Calculated properties

dolomite CaMg(CO3)2 [R-3, no. 148] by r²SCAN => C11 212 GPa, C12 71.9 GPa, C13 62.3 GPa, C33 116 GPa, C44 42.3 GPa, C14 20.8 GPa; vs experiment: C11 = 205 GPa (dolomite, 298 K), C12 = 71 GPa (dolomite, 298 K), C13 = 57.4 GPa (ultrasonic), C33 = 113 GPa (dolomite, 298 K), C44 = 39.8 GPa (ultrasonic)